First-principles data

We ran DFT-PBEsol on monoclinic ordered Cd0.5Zn0.5Te [Cm, monoclinic] and found that its mean distance from Zn to its 4 nearest neighbours is 2.641 Å.

When a neutral Ca vacancy in CaMgH4 [P21/m] (24-atom cell) is calculated with DFT-r2SCAN, the computed widest gap near the Fermi level is 2.626 eV and the computed gap between filled and empty levels is 2.626 eV.

When the (100) surface of monoclinic Ru5Rh2 [C2/m, monoclinic] (4.4 Å film) is calculated with rev-vdW-DF2, the computed band gap is 0.00 eV.

When the (010) surface of orthorhombic FeCoB [Ima2, orthorhombic] (7.5 Å film) is calculated with PET-OMat-S (machine-learned potential), the surface energy is 3.23 J/m2.

When SnMoS2Se2 [Pm] is calculated with PBE+D3(BJ), the lattice constant a is 6.103 Å, the lattice constant b is 3.429 Å, the lattice constant c is 6.417 Å, the density is 5.759 g/cm³, the mean distance to the nearest neighbour is 2.479 Å and the β of the conventional cell is 110.3 °.

We ran DFT-PBEsol on the (11-20) surface of rhombohedral ordered PbS0.5Se0.5 [R-3m, rhombohedral] (4.3 Å film) and found that its computed band gap is 1.63 eV. In experiments on bulk PbS0.5Se0.5 (alloy, Fm-3m), the band gap is 0.33 eV (300 K).

When a neutral Ti vacancy in corundum-type Ti2O3 [R-3c] (40-atom cell) is calculated with GFN1-xTB (tight binding), the density of states within about 0.4 eV of the Fermi level is 1.201 states/eV per atom.

We ran DFT-r2SCAN on the (10-10) surface of trigonal CdMn3Te4 [P-3m1, trigonal] (7.3 Å film) (remark: not the ground state) and found that its magnetic moment is 1.76 μB/atom.

When the (11-20) surface of wurtzite AlAs [P63mc] (8.1 Å film) is calculated with PET-MAD-S 1.6 (machine-learned potential), the surface energy is 0.76 J/m2.

When epsilon-HfH2 [I4/mmm, tetragonal] is calculated with PBE+SOC (remark: doubtful), the mean Fermi velocity is 4.177 10⁵ m/s.

We ran PBE+D3(BJ) on a two-dimensional structure of monoclinic In6Se5S [Cm, monoclinic] (2 layers) and found that its computed band gap is 1.08 eV.

When the (11-20) surface of rhombohedral IrCu [R-3m, rhombohedral] (6.7 Å film) is calculated with DFT-r2SCAN, the computed band gap is 0.00 eV.

We ran DFT-PBE on Fe replacing Ni (Fe_Ni) in monoclinic Pt2PdNiSi4 [Pm, monoclinic] (1 in 4) and found that its density of states within about 0.4 eV of the Fermi level is 0.285 states/eV per atom.

We ran vdW-DF-cx on hexagonal BN [P-6m2, hexagonal] and found that its electron effective mass is 0.85 m_e.

When the (010) surface of Ti2GeSi3 [P2/c] (8.3 Å film) is calculated with DFT-PBEsol, the work function is 4.54 eV.

When monoclinic CaY2Te3Se [Pm, monoclinic] is calculated with DFT-PBEsol, the bulk modulus is 38 GPa.

When S replacing P (S_P) in WC-type MoP (12.5% S) is calculated with DFT (LDA), the density of states within about 0.4 eV of the Fermi level is 0.362 states/eV per atom.

When the (010) surface of RbInBr4 [P21/c] (10.8 Å film) is calculated with DFT-PBEsol, the ionization potential is 6.75 eV.

We ran PBE+D3(BJ) on monoclinic NbW3S4Se4 [Cm, monoclinic] and found that its formation energy is -0.81 eV/atom.

We ran DFT-PBE on trigonal Be2AlNi3 [P-3m1, trigonal] and found that its longitudinal speed of sound in a polycrystal is 6.222 km/s, its transverse speed of sound in a polycrystal is 2.846 km/s and its elastic Debye temperature is 441.7 K.

When monoclinic GeSi2C3 [Cm, monoclinic] is calculated with rSCAN, the density of states within about 0.4 eV of the Fermi level is 0.189 states/eV per atom.

We ran DFT-PBE on trigonal TiTaTe4 [P-3m1, trigonal] and found that its density of states within about 0.4 eV of the Fermi level is 0.538 states/eV per atom.

We ran DFT-PBEsol on orthorhombic ordered W0.25Mo0.75 [Immm, orthorhombic] and found that its volume is 15.4 Å³/atom.

We ran DFT-PBE on vanadium replacing Ti (site 7 of 7) in monoclinic ordered Hf0.125Ti0.875Si [Pm, monoclinic] (1 in 14) and found that its density of states within about 0.4 eV of the Fermi level is 0.431 states/eV per atom.

We ran rev-vdW-DF2 on a neutral interstitial H atom (H_i) in orthorhombic NbWMo2S8 [Pmm2, orthorhombic] (24-atom cell) and found that its density of states within about 0.4 eV of the Fermi level is 0.204 states/eV per atom.

We ran DFT (LDA) on the (100) surface of orthorhombic ordered PtGe0.5Si0.5 [Pmma, orthorhombic] (5.0 Å film) and found that its work function is 5.12 eV.

We ran WC on a (010)-oriented film of Ta2O5 (about 13 Å thick, with Se for the outermost O) and found that its computed band gap is 0.00 eV.

We ran DFT-PBE on trigonal CsRbZrF6 [P3m1, trigonal] and found that its highest zone-centre vibration of the computed cell is 549.7 cm⁻¹.

When BaSrBi [Imm2] is calculated with PET-MAD-S 1.6 (machine-learned potential), the lowest optical phonon at the zone centre (negative if imaginary) is 40.08 cm⁻¹.

When Bi replacing Te (Bi_Te) in zincblende ZnTe (1 in 16) is calculated with PBE+D3(BJ) (remark: doubtful: it includes the strain energy of another functional's geometry), the substitution energy is 1.91 eV.

We ran DFT (LDA) on a neutral Hf vacancy in rock-salt HfC [Fm-3m] (32-atom cell, Hf-rich) and found that its formation energy is 9.72 eV.

We ran DFT-r2SCAN on a neutral Mn vacancy in cubic MnZrF6 [Fm-3m] (32-atom cell, from the pure elements) and found that its formation energy is 7.84 eV.